Calculations on bismoclite (bismuth oxychloride) with rev-vdW-DF2 yield a hole mass (harmonic mean over directions) of 1.159 m_e.
Calculations on the (001) surface plane of monoclinic Fe$_4$Pt$_3$Pd$_2$ in No. 12 (7.7 Å slab) with r2SCAN yield a work function of 4.8 eV.
With r²SCAN+SOC, we obtain for the (110) surface plane of tetragonal La$_3$Cu in No. 123 (12.8 Å slab) a work function of 2.7 eV.
Calculations on the (001) surface plane of tetragonal Cu$_8$Sn in No. 139 (3.7 Å slab) with PBEsol yield a surface energy of 1.5 J/m².
With PBEsol, we obtain for the (100) surface plane of tetragonal Zr$_2$PdH$_2$ in No. 139 (4.7 Å slab) a surface energy of 1.9 J/m².
Calculations on the (010) surface plane of monoclinic LaNiO$_3$ in No. 15 (5.4 Å slab) with HSE06 yield a largest spin moment on one atom of 0.940 μB.
With r²SCAN+D3(BJ), we obtain for a 2D slab of triclinic Ti$_2$PdS$_6$ in No. 2 (2 ML) an electron affinity of 5.3 eV.
With LDA, we obtain for the (100) surface plane of orthorhombic SrSeO$_3$ (strontium selenite) in No. 62 (18.7 Å slab) an electron affinity of 2.1 eV.
Calculations on a neutral N interstitial in MgAg6Al in P-6m2 (24-atom cell, from the pure elements) with PET-OMat-S (machine-learned potential) yield a defect formation energy of 1.2 eV.
With AM05, we obtain for the (100) surface of Tl5Br4I in C2/m (6.8 Å film) an ionization potential of 5.3 eV.
With r2SCAN, we obtain for Mg replacing Mn (MgMn) in Heusler Co$_2$MnGa in No. 225 (1/8 substitution) a substitution energy of 1.3 eV.
With LDA, we obtain for Sr2In3GaO8 in R-3m (remark: doubtful: it includes the strain energy of another functional's geometry) an energy of mixing from SrIn2O4 and SrGa2O4 in the Fd-3m structure of 4.150 meV/atom.
Calculations on a neutral N interstitial (N$_{\mathrm{i}}$) in trigonal TiV$_3$C$_2$P$_2$ in No. 156 (32-atom simulation cell) with TASK yield a density of states within about 0.4 eV of the Fermi level of 0.402 states/eV per atom.
With HSE06@PBE, we obtain for the (11$\bar{2}$0) surface plane of hexagonal MgPbSSe in No. 187 (7.9 Å slab) an ionization potential of 5.6 eV.
With HSE06, we obtain for Ni replacing Au (NiAu) (next to 3 Au) in orthorhombic La$_2$Au$_3$Cu in No. 25 (1/12 substitution) a density of states within about 0.4 eV of the Fermi level of 0.565 states/eV per atom.
Calculations on the (001) surface plane of orthorhombic K$_2$Ag$_2$GeS$_4$ in No. 70 (10.4 Å slab) with HSE06 yield an electron affinity of 2.4 eV.
With HSE06, we obtain for a neutral Ta-on-Al antisite (site 1 of 2) in TaIr5Al4 in P4/mmm (40-atom cell, from the pure elements) (remark: doubtful: it includes the strain energy of another functional's geometry) a defect formation energy of 1.3 eV.
Calculations on Cd2B2O5 in P-1 with HSE06 yield a calculated widest gap near the Fermi level of 4.373 eV and a calculated gap between filled and empty levels of 4.373 eV.
Calculations on neutral Ru on the Sc site (RuSc) (site 1 of 2) in tetragonal Sc$_2$Ru$_4$GaAl in No. 123 (32-atom simulation cell) with PBEsol yield a density of states within about 0.4 eV of the Fermi level of 1.053 states/eV per atom.
With r2SCAN, we obtain for the (11-20) surface of MoPd3 in R-3m (8.2 Å film) a density of states within about 0.2 eV of the Fermi level of 0.971 states/eV per atom.
Calculations on the (110) surface plane of tetragonal Fe$_5$Co$_3$PtNi in No. 99 (3.8 Å slab) with HSEsol (remark: doubtful) yield a work function of 4.5 eV.
Calculations on monoclinic Cd$_4$Sn$_3$GeAs$_8$ in No. 5 with MS-PBEl yield an energy of formation of -0.1 eV per atom.
Calculations on the (100) surface plane of tetragonal Ba$_2$MgF$_6$ in No. 139 (4.0 Å slab) with HSE06 yield an ionization potential of 9.5 eV.
With r²SCAN+D3(BJ), we obtain for Sn substituting for Sb (site 2 of 7) in Al8AsSb7 in P3m1 (1 in 21) a substitution energy of 1.4 eV.
Calculations on a neutral vacancy on the S sublattice (VS) (next to 2 Cd, 1 Hg and 1 Mg) in monoclinic Mg$_2$Cd$_3$HgS$_6$ in No. 8 (36-atom simulation cell) with HSE06 yield a mean outward shift of the defect site's first shell of neighbours of -0.227 Å and a largest shift of a host atom of 1.147 Å.
With r2SCAN, we obtain for Mg3WRh4 in I4/mmm an energy of formation of -0.5 eV per atom.
Calculations on trigonal Zr$_2$TiSe$_3$Te$_3$ in No. 156 with r2SCAN (remark: doubtful: the average over energy may be far from the value at the Fermi level itself, and can even change the other way) yield a density of states within about 0.4 eV of the Fermi level of 0.264 states/eV per atom.
With PBEsol, we obtain for Au substituting for Ga in Ti2GaN in P63/mmc (1 in 8) a density of states within about 0.4 eV of the Fermi level of 0.432 states/eV per atom.
Calculations on Fe substituting for Ru in RuH in Fm-3m (1 in 16) with PBEsol yield a substitution energy of -0.1 eV.
Calculations on Cd replacing Ga (CdGa) in cubic Rh$_7$Ga in No. 225 (1/4 substitution) with PBEsol yield a substitution energy of 1.6 eV.
Calculations on Hg substituting for Cu in Cu2MnGeS4 in I-42m (1 in 8) with HSE06 (remark: doubtful: the moment doesn't fit the electron count, so bands are partly filled on this k-mesh) yield a calculated widest gap near the Fermi level of 1.190 eV, a calculated gap between filled and empty levels of 0.000 eV, a net spin moment of the cell of 19.25 μB and a largest spin moment on one atom of 4.408 μB. In experiments on undoped Cu2MnGeS4 (orthorhombic wurtz-stannite, Pmn21), the band gap is 2.21 eV (powder, diffuse reflectance UV-vis-NIR).
Calculations on tetragonal UCoAs$_2$ in No. 129 with PBEsol yield a calculated band gap of 0.0 eV.